formula  space group  case  functional  remark  result  measured
Pb₇SSe₂Te₄  P1  V_Pb⁰ center (site 1 of 7), supercell size: 28 atoms  r2SCAN meta-GGA  -  theoretical largest gap near EF 0.793 eV; theoretical energy gap between occupied and unoccupied states 0.000 eV  -
CeRuSn  C2/m  (001) surface, 4.8 Å film  r2SCAN+SOC  -  vacuum work function 3.7 eV  -
BaZn2AlGe  I4mm  neutral Zn vacancy, 25-atom cell, from the pure elements  HSE06 hybrid DFT  doubtful: it includes the strain energy of another functional's geometry  formation enthalpy 1.2 eV  -
(001) FePt₂ surface  I4/mmm  17.0 Å thick film  r2SCAN meta-GGA  -  surface energy 1.6 J m⁻²  -
Ga₂Al₆As₆BiSb  Cm  -  PET-MAD-S 1.6 (machine-learned potential)  -  elastic-constant Debye temperature TD 314.7 K  -
NaScIn₂Cl₆  R3  Inᵢ⁰ center, supercell size: 30 atoms, reference: pure elements  r2SCAN meta-GGA  -  formation enthalpy 1.7 eV  -
Mg2Si  Pnma  Ca substituting for Mg (13-fold site), 1 in 32  AM05  doubtful: it includes the strain energy of another functional's geometry  substitutional energy -0.9 eV  -
InRhF₆  R3̄  Ir_Rh center, 1 out of 4  PBEsol+DMFT  -  largest persistent d-electron local moment in the paramagnet 0.011 μ_B; maximum instantaneous local moment of a d shell 0.777 μ_B  -
MnPt₅  Cmmm  -  DFT-LDA  -  density of states N(E) averaged over approximately EF ± 0.2 eV 1.096 states/eV per atom; spin polarization near EF 23.00 %; highest spin moment of any atom 3.529 μ_B  -
FeCo₂Ge  Fm3̄m  -  PBEsol+DMFT  -  theoretical energy gap 0.0 eV  -
KTl₂AgH₄  Imm2  -  HSE06 hybrid DFT  doubtful: two programs disagree under PBEsol  refractive index at 589 nm 2.890  -
USeO₅  P2₁/m  -  rVV10  -  atomic volume 15 Å³ per atom  volume = 15.22 Å³/atom (diffraction)